FeSeS [#18], (2,2) superlattice | DFT (PBEsol) | volume 15 Å³ per atom
ordered Ta₀.₇₅Nb₀.₂₅C [#123] | DFT (PBE) | volume 11 Å³ per atom
hexagonal close-packed Y | MEAM (force field) | volume 33 Å³ per atom [observed: volume = 33.01 Å³/atom (diffraction)]
IrAg [#187] | PET-OMat-S (machine-learned potential) | volume 16 Å³ per atom
YScAlN₃ [#156], -1% (0001) biaxial strain | DFT (PBEsol) | volume 11 Å³ per atom
CdPt [P-6m2] | PET-OMAD-S (machine-learned potential) | volume 17 Å³ per atom
CaZn₃O₄ [#215] | DFT (PBEsol) | volume 13 Å³ per atom
zinc blende BeSe [#216] | PET-OMat-S (machine-learned potential) | volume 17 Å³ per atom
fcc Li | DFT (PBE) | volume 20 Å³ per atom [observed: volume = 21.35 Å³/atom (diffraction)]
tetragonal rutile SnO₂ | DFT (PBE) | volume 13 Å³ per atom [observed: volume = 11.97 Å³/atom (diffraction)]
TiW₂N₃ [#187] | DFT (PBE) | volume 10 Å³ per atom
Ta₂VN₃ [#187] | RPBE | volume 10 Å³ per atom
MoCu [P4/nmm] | DFT-LDA | volume 13 Å³ per atom
hcp Cd [P63/mmc] | DFT (PBEsol) | volume 21 Å³ per atom [observed: volume = 21.59 Å³/atom (diffraction)]
Sr₂HgN₂ [#139] | MACE-MPA-0 (machine-learned potential) | volume 21 Å³ per atom
Mg₂RhAu [#123] | PET-OMAD-S (machine-learned potential) | volume 16 Å³ per atom
KTaO₃ [#221] | PET-OMat-S (machine-learned potential) | volume 13 Å³ per atom [observed: volume = 12.69 Å³/atom (298 K, diffraction)]
zinc-blende AlP [F-43m], +1% biaxial strain in the (001) plane | GFN1-xTB (tight binding) | volume 22 Å³ per atom
L12 TiPd3 [Pm-3m], -1.6% uniaxial strain along [001] | r2SCAN meta-GGA | volume 15 Å³ per atom [observed: unstrained TiPd3 (Pm-3m): volume = 13.94 Å³/atom (diffraction)]
VAl₂ [#191] | PET-OMat-S (machine-learned potential) | volume 15 Å³ per atom
zinc blende GaP, at a pressure of 1 GPa | DFT (PBEsol) | volume 20 Å³ per atom [observed: GaP (F-43m) at ambient pressure: volume = 20.24 Å³/atom (diffraction)]
211 MAX phase Nb₂AlC, -4.5% (101̄0) biaxial strain | r2SCAN meta-GGA | volume 14 Å³ per atom
InP₃ [#166] | r2SCAN meta-GGA | volume 20 Å³ per atom [observed: volume = 19.79 Å³/atom (diffraction)]
B1 LiCl, +3.6% (001) biaxial strain | PET-OMat-S (machine-learned potential) | volume 18 Å³ per atom [observed: unstrained LiCl (Fm-3m): volume = 17.00 Å³/atom (diffraction)]
ordered AlP₀.₅Sb₀.₅ [#115] | PET-OMAD-S (machine-learned potential) | volume 24 Å³ per atom
half-Heusler TiNiGe [F-43m] | PET-OMat-S (machine-learned potential) | volume 15 Å³ per atom
Ni3CdN [Pm-3m] | SevenNet-l3i5 (machine-learned potential) | volume 11 Å³ per atom [observed: volume = 11.40 Å³/atom (diffraction)]
rock salt HfN | DFT (PBE) | volume 12 Å³ per atom [observed: volume = 11.53 Å³/atom (diffraction)]
cubic AlSb, -1.5% strain applied along the [110] axis | SevenNet-0 (machine-learned potential) | volume 30 Å³ per atom [observed: unstrained AlSb (F-43m): volume = 28.86 Å³/atom (diffraction)]
Be2Ge [Fm-3m] | DFT (PBE) | volume 13 Å³ per atom
cubic HgF₂ | PBE+D3(BJ) | volume 15 Å³ per atom [observed: volume = 14.17 Å³/atom (diffraction)]
ordered K₀.₇₅Na₀.₂₅F [#221] | DFT (PBE) | volume 19 Å³ per atom